First-principles data

formula, symmetry, system, theory, result, experiment
orthorhombic HgNO₃I, Pnma, "free-standing 2D crystal, thickness of 2 layers", HSE06+D3, calculated direct band gap 3.824 eV, -
monoclinic TlCu₃S₂, C2/m, -, r2SCAN-L, calculated direct band gap 0.657 eV, -
tetragonal potassium orthovanadate (100), I-42m, 5.6 Å slab, GGA-PBEsol, calculated direct band gap 2.869 eV, -
monoclinic HgTeSe₂, C2/m, "free-standing 2D crystal, thickness of 2 layers", HSE06+D3, calculated direct band gap 1.371 eV, -
tetragonal tin monoselenide (100), I4/m, 11.4 Å slab, HSE06 hybrid DFT, calculated direct band gap 2.038 eV, "bulk SnSe (orthorhombic (GeS-type, Pnma)): smallest direct gap = 1.07 eV (single crystal, 20 K, photoreflectance)"
monoclinic Sb₆S₄Te₅, C2/m, "free-standing 2D crystal, number of layers: 1", HISS+SOC, calculated direct band gap 1.111 eV, -
Rb₃HCl₂, -, "thin (11-20)-oriented layer, parent-cubic {110} orientation, thickness of about 9 Å, with replacement of the outermost rubidium by potassium", r2SCAN meta-GGA, calculated direct band gap 3.395 eV, -
monoclinic Ga₂Ge₂O₇ (010), C2/m, 8.5 Å slab, HSE12, calculated direct band gap 5.224 eV, -
orthorhombic CsHg₂GaSe₄ (001), I222, 13.7 Å slab, r2SCAN meta-GGA, calculated direct band gap 1.911 eV, -
triclinic InSb₃S₂Te₄, P1, -, HSE06+D3(BJ), calculated direct band gap 1.017 eV; orientationally averaged effective hole mass (harmonic average) 0.276 mₑ, -
tetragonal ordered Mg₀.₅Hg₀.₅Te (110), I-42d, 13.7 Å slab, N12, calculated direct band gap 1.288 eV, -
tetragonal ordered In₀.₂Al₀.₈P₀.₂Sb₀.₈, I-4, -, HSE06 hybrid DFT, calculated direct band gap 2.026 eV, -